Computed values

Calculations on ordered KCl₀.₇₅Br₀.₂₅ [Pmmm] with DFT (LDA) yield a density of 2.824 g/cm^3, an average nearest-neighbor distance of 3.155 angstrom, an a-axis lattice constant of 3.696 angstrom, a cell parameter along the b axis of 5.236 angstrom, a unit-cell edge length c of 10.41 angstrom and an average distance from the K site to the atoms in its nearest-neighbour shell of 3.334 angstrom.
With DFT (PBEsol), we obtain for RuAl₂ [P3̄m1] a volume of 14.7 Å³/atom.
Calculations on KTiOTe [Pmm2] (+1% biaxial strain parallel to (010)) with DFT (PBE) yield a volume of 27.8 Å³/atom.
With PET-OMAD-S (machine-learned potential), we obtain for HfMoSi [P3m1] a C44 of 69.09 GPa, a Poisson's ratio (Hill) of 0.380, an isotropic aggregate V_P of 4.533 km/s, a polycrystalline transverse sound velocity of 1.992 km/s and an elastic Debye temperature θ_D of 258.5 K.
Calculations on LaNbO4 [P-4m2] with MACE-MPA-0 (machine-learned potential) yield a volume of 12.8 Å³/atom. Experiment gives LaNbO4 (C2/c) a volume of 13.95 Å³/atom (diffraction).
With DFT (r2SCAN), we obtain for AlH₃ [R3̄c] ([0001] axis strained uniaxially by -2%) an E_strain of 1.506 meV/atom and a uniaxial stress σ (positive in tension) of -2.293 GPa.
With DFT (PBE), we obtain for Fe₃PtNi₃ [R3m] (-1.2% biaxial strain parallel to (0001)) a magnetization M of 1.45 μB/atom.
Calculations on MnRu₂Al [I4/mmm] (-1% biaxial strain parallel to (001)) with r2SCAN+rVV10 yield a magnetization M of 0.00 μB/atom.
With PBE+D3(BJ), we obtain for HfSnPtSe₆ [P3m1] ([11̄00] axis strained uniaxially by +2%) an E_strain of 2.914 meV/atom and a uniaxial stress σ (positive in tension) of 2.040 GPa.
Calculations on Pb₃NiNb₂O₉ [Cm] with PBE+U yield a magnetization M of 0.13 μB/atom.
Calculations on PbAl₂B₂O₇ [R32] with SevenNet-l3i5 (machine-learned potential) yield a C44 of 14.04 GPa, a Poisson's ratio (Hill) of 0.360, an isotropic aggregate V_P of 5.968 km/s, a polycrystalline transverse sound velocity of 2.791 km/s and an elastic Debye temperature θ_D of 383.6 K.
With PET-OMat-S (machine-learned potential), we obtain for Ta₂NbVO₁₀ [Pm] (-2.4% biaxial strain parallel to (001)) a volume of 13.5 Å³/atom.
With DFT (PBEsol), we obtain for Ruddlesden–Popper KLaTiO₄ (+1.6% biaxial strain parallel to (001), zero out-of-plane strain) a computed smallest direct gap of 2.472 eV. Experimentally, unstrained KLaTiO4 (P4/nmm) has a band gap of 4.09 eV (powder).
Calculations on Ni3Cu3In2 [R3m] (at 3 GPa) with DFT (r2SCAN) yield an a-axis lattice constant of 4.180 angstrom, a unit-cell edge length c of 20.55 angstrom, a density of 9.550 g/cm^3, an average nearest-neighbor distance of 2.542 angstrom and an average distance from the In site to the atoms in its nearest-neighbour shell of 2.672 angstrom.
With DFT (PBE), we obtain for NiSi [Pm3̄m] (in the NiAl lattice) a bulk modulus K of 131 GPa. Measurements on unstrained NiSi (Pnma) find a bulk modulus of 165 GPa (powder, 300 K, synchrotron X-ray diffraction in a diamond anvil cell).
With rev-vdW-DF2, we obtain for Ge₂BiSb₃Te₈ [Pm] (-1.6% biaxial strain parallel to (001)) an a-axis lattice constant of 7.330 angstrom, a cell parameter along the b axis of 4.234 angstrom, a unit-cell edge length c of 14.21 angstrom, a density of 6.649 g/cm^3, an average nearest-neighbor distance of 2.975 angstrom and a shortest center-to-vertex distance in the Te coordination polyhedron of 2.829 angstrom.